Calculated properties

Formula	Space group	Method	Remark	Volume [Å³ per atom]	expt.
delta-Er2S3	P21/m	revPBE	-	23.9	volume = 22.95 Å³/atom (diffraction)
orthorhombic Cs2CuNbSe4	Fddd	PBE0	-	35.0	volume = 33.39 Å³/atom (293 K, diffraction)
orthorhombic perovskite NaOsO3	-	revPBE+D3	-	10.9	-
orthorhombic barium zinc fluoride (BaZnF4)	Cmc21	B3LYP	-	15.7	volume = 14.93 Å³/atom (290 K, diffraction)
MoPt2-type VPt2	Immm	r²SCANh	-	14.6	volume = 14.39 Å³/atom (diffraction)
CrB-type PrNi	-	r²SCAN	-	22.2	volume = 22.06 Å³/atom (diffraction)
orthorhombic BiMg2VO6	Pnma	RPBE	-	14.3	-
alpha-rhodium(III) oxide	-	r²SCAN	-	10.6	-
chalcopyrite CdSnP2	I-42d	SCAN	-	25.3	-
hcp Sc	P63/mmc	vdW-DF-cx	-	23.7	volume = 25.00 Å³/atom (diffraction)
calcite-type FeBO3	R-3c	revTPSS	-	9.0	volume = 8.95 Å³/atom (diffraction)
rock-salt RbBr	Fm-3m	MACE-MPA-0 (a learned potential that was trained on PBE), at its own relaxed structure and not DFT's	-	42.9	volume = 40.65 Å³/atom (diffraction)
hexagonal zirconium trichloride (ZrCl3)	P63/mcm	PBEsol	-	29.4	ZrCl3 (C2/m): volume = 40.84 Å³/atom (diffraction)
gamma-tin nitride	-	HSE06+D3	-	12.7	-
LiCrGe2O6	P21/c	r²SCAN	-	10.8	volume = 10.79 Å³/atom (295 K, diffraction)
GdIn3	Pm-3m	RPBE	-	26.6	-
Heusler Co2FeGe	Fm-3m	OFR2	-	11.4	-
B2 ScAg	Pm-3m	revPBE	-	20.8	volume = 19.86 Å³/atom (diffraction)
tetragonal zinc manganite (ZnMn2O4)	I41/amd	vdW-DF3-opt2	-	10.8	volume = 10.80 Å³/atom (diffraction)
α-beryllium sulfate	-	SCAN	-	11.4	volume = 11.59 Å³/atom (diffraction)
orthorhombic perovskite lanthanum gallate	-	PBE+D3	-	12.0	volume = 11.78 Å³/atom (diffraction)
rhombohedral arsenic triiodide (AsI3)	R-3	vdW-DF3-opt2	it relaxed far from the starting structure	36.4	volume = 40.19 Å³/atom (diffraction)
O'3-sodium nickel oxide	C2/m	r²SCAN+U	-	9.8	volume = 9.98 Å³/atom (diffraction)
perovskite potassium nickel trifluoride	-	rev-vdW-DF2	-	12.9	-
LuNiC2	Amm2	LDA	-	10.9	-
beta-silver iodide	P63mc	B3LYP	-	38.8	volume = 34.03 Å³/atom (diffraction)
tetragonal MnNi	P4/mmm	MS2	-	11.5	volume = 11.89 Å³/atom (diffraction)
pyrite-type manganese ditelluride	-	vdW-DF3-opt2	-	22.9	volume = 27.89 Å³/atom (diffraction)
rocksalt yttrium monosulfide	Fm-3m	PBEsol	-	20.3	volume = 20.65 Å³/atom (diffraction)
Ba2HgS5	Pnma	optB88-vdW	-	27.7	volume = 27.67 Å³/atom (293 K, diffraction)
CsCl-type zirconium cobalt	-	rVV10	-	16.6	volume = 16.29 Å³/atom (diffraction)
Cs2HgSn3S8	P212121	BLYP	it relaxed far from the starting structure	39.7	volume = 30.25 Å³/atom (293 K, diffraction)